crystal  space group  case  theory  remark  result  lab value
In<sub>2</sub>Ti<sub>3</sub>Sr<sub>3</sub>C<sub>2</sub>  P-4m2  on the lattice of Sr3Hf3In2C2  DFT (PBEsol)  -  DOS near E<sub>F</sub> (about ±0.2 eV) 0.678 states/eV per atom  -
GaSc<sub>3</sub>Cu<sub>2</sub>O<sub>8</sub>  R-3m  -3% biaxial strain in the (11-20) plane  hybrid DFT (HSE06)  -  highest spin magnetic moment among all atomic sites 0.789 μB  -
InCuO<sub>2</sub>  P4mm  -  DFT (r2SCAN)  -  DOS near E<sub>F</sub> (about ±0.2 eV) 0.344 states/eV per atom; average v<sub>F</sub> 5.097 10⁵ m/s  -
Ba2Bi2O2Se3  C2/m  -1.5% uniaxial strain along [010]  DFT (PBEsol)  -  first-shell Ba bond distance (max.) 2.625 angstrom; mean transverse normal strain 0.436 %  -
MoW<sub>3</sub>S<sub>7</sub>Se  P3m1  -  PBE+D3(BJ)  -  lattice constant a 3.168 angstrom; lattice constant c 24.40 angstrom; ρ<sub>calc</sub> 7.447 g/cm^3; average nearest-neighbor distance 2.417 angstrom  -
Ta<sub>2</sub>LaCs<sub>2</sub>O<sub>8</sub>  P4/mmm  +1.6% uniaxial strain along [100], other dimensions held  DFT (PBE)  -  strain energy per atom 2.357 meV per atom; uniaxial normal stress (compression negative) 2.819 GPa  -
aluminium trichloride  No. 12  +1.5% biaxial strain in the (001) plane  hybrid DFT (HSE06)  -  computed direct band gap 6.673 eV  -
In<sub>3</sub>Cu<sub>2</sub>Au  P-3m1  -  LAK  -  mean atomic volume 21 Å³/atom  -
NiFeB  Cm  -  MACE-MPA-0 (machine-learned potential)  -  Voigt–Reuss–Hill shear modulus 113.5 GPa; aggregate Young's modulus Y (VRH) 291.8 GPa  -
PbCuO<sub>2</sub>  -  two-dimensional (2D) nanosheet  MACE-MPA-0 (machine-learned potential)  -  wavenumber of the lowest-lying optical phonon at the Brillouin zone centre (negative if imaginary) 134.3 cm-1  -
Ni<sub>2</sub>Pd<sub>2</sub>GeSi<sub>3</sub>  Pm  +0.75% biaxial strain in the (010) plane  DFT (r2SCAN)  -  first-shell Ge bond distance (max.) 2.747 angstrom; strain perpendicular to the (010) plane -1.006 %  -
Ag<sub>7</sub>Li  Fm-3m  +1.5% shear strain between [001] and [110]  DFT (PBE)  doubtful: the k-mesh, or the interpolation on it, may be too coarse  DOS near E<sub>F</sub> (about ±0.2 eV) 0.287 states/eV per atom  -
Na<sub>2</sub>NI  P-6m2  -  DFT (LDA)  -  DOS near E<sub>F</sub> (about ±0.2 eV) 0.331 states/eV per atom  -
KYTi2O6  P4/mmm  on the lattice of KYHf2O6  WC  doubtful  m<sub>e</sub>* 0.63 m_0  -
Ru2CoPdSi8  R3m  -  DFT (PBE)  -  mean atomic volume 15 Å³/atom  -
In2GaAl3N6  P31m  -  DFT (PBEsol)  -  harmonic mean of the directional hole effective masses 0.456 m_0  -
ScZrTaV  Pmm2  -  DFT (PBE)  -  formation energy 0.3 eV atom⁻¹  -
TiZrBa<sub>2</sub>O<sub>6</sub>  P4/mmm  at 8 GPa  rev-vdW-DF2  -  computed direct band gap 2.061 eV  -
L12 Ni<sub>3</sub>Si  -  -  CHGNet 0.3.0 (machine-learned potential)  -  incompressibility 217 GPa  -
Ni<sub>2</sub>PtCo<sub>2</sub>Fe<sub>5</sub>  P4/mmm  -  PET-OMat-S (machine-learned potential)  without LO-TO splitting  highest phonon wavenumber at q = 0 (without LO–TO splitting) 255 cm-1  -
delafossite CoAgO<sub>2</sub>  R-3m  -  DFT (PBE)  -  mean atomic volume 11 Å³/atom  -
MnSiO<sub>3</sub>  R3c  at 2.5 GPa  DFT (PBE)  -  highest spin magnetic moment among all atomic sites 4.850 μB  -
Fe  Fm-3m  -  DFT (PBEsol)  doubtful  lattice constant a 3.402 angstrom; ρ<sub>calc</sub> 9.419 g/cm^3; average nearest-neighbor distance 2.406 angstrom; shortest Fe nearest-neighbour distance 2.406 angstrom; first-shell Fe bond distance (max.) 2.406 angstrom  Fe (Fm-3m): a = 3.577 Å (nanostructure); Fe (Im-3m): density 7.86 g/cm³ (pure)
ReMoW<sub>2</sub>Te<sub>8</sub>  Pm  -  PBE+D3(BJ)  -  shortest Re nearest-neighbour distance 2.676 angstrom; first-shell Re bond distance (max.) 2.892 angstrom  -
SnTaS<sub>3</sub>Se  P3m1  -  PBE+D3(BJ)  -  DOS near E<sub>F</sub> (about ±0.2 eV) 0.351 states/eV per atom  -
MnTlF<sub>3</sub>  Pm-3m  +1.5% uniaxial strain along [001]  DFT (r2SCAN)  doubtful  m<sub>e</sub>* 0.48 m_0  -
Nb<sub>3</sub>TaC<sub>2</sub>N<sub>2</sub>  Cm  -  PET-OMat-S (machine-learned potential)  -  Voigt–Reuss–Hill shear modulus 66.39 GPa; aggregate Young's modulus Y (VRH) 181.9 GPa  -
TiHfPb<sub>2</sub>O<sub>6</sub>  R3m  -  revPBE  doubtful: it includes the strain energy of another functional's geometry  formation energy -2.3 eV atom⁻¹  -
Cu<sub>2</sub>La  P6/mmm  -0.5% biaxial strain in the (11-20) plane  PBE+D3  -  DOS near E<sub>F</sub> (about ±0.2 eV) 0.584 states/eV per atom; average v<sub>F</sub> 5.551 10⁵ m/s  -
PtSn  P63/mmc  on the lattice of AuSn  DFT (PBE)  -  DOS near E<sub>F</sub> (about ±0.2 eV) 0.432 states/eV per atom; average v<sub>F</sub> 8.730 10⁵ m/s  -
Ni<sub>8</sub>PtCoFe<sub>2</sub>  Amm2  -3.6% uniaxial strain along [001]  DFT (PBEsol)  -  net spin moment 1.0 μB/atom  -
Hf<sub>3</sub>N<sub>2</sub>  R3m  -  DFT (LDA)  -  DOS near E<sub>F</sub> (about ±0.2 eV) 0.610 states/eV per atom  -